Within r2SCAN+D3(BJ), Cs₃KRb₂Au₃I₃ (Cm) is found to have a mean atomic volume of 47.2 Å³/atom. Within HSE06, CrNi3Zn2 (P4/mmm) is found to have a mean atomic volume of 11.4 Å³/atom. Within r2SCAN, TiMoNiAu (P4mm) is found to have a mean atomic volume of 14.8 Å³/atom. ZnCN₂ (I4̄2d) was studied in r2SCAN, where its mean atomic volume equals 13.1 Å³/atom. Measurements on it find a volume of 13.16 Å³/atom (293 K, diffraction). Within PET-OMAD-S (machine-learned potential), Pt₂AgAu₅ (I4/mmm) (uniaxial [110] strain of -1%) is found to have a mean atomic volume of 16.3 Å³/atom. Within PET-MAD-S 1.6 (machine-learned potential), RuGa₂ (Fddd) (under an applied pressure of 3 GPa) is found to have a mean atomic volume of 13.7 Å³/atom. In₂SSe₂ (Imm2) was studied in PBEsol, where its mean atomic volume equals 27.7 Å³/atom. Sn₂SiS₂Se₄ (P3m1) was studied in PET-OMat-S+D3(BJ) (machine-learned potential), where its mean atomic volume equals 23.2 Å³/atom. In2B4N3P3 (C222) was studied in PBEsol, where its mean atomic volume equals 11.7 Å³/atom. Ru2CuAl3 (P2/m) was studied in MACE-MPA-0 (machine-learned potential), where its mean atomic volume equals 13.4 Å³/atom. Within PBEsol, Ba₂SnGe (Amm2) (+1.5% biaxial strain parallel to (001)) is found to have a mean atomic volume of 35.6 Å³/atom. Within r2SCAN, LaNi₅Al₂ (I4/mmm) is found to have a mean atomic volume of 13.6 Å³/atom.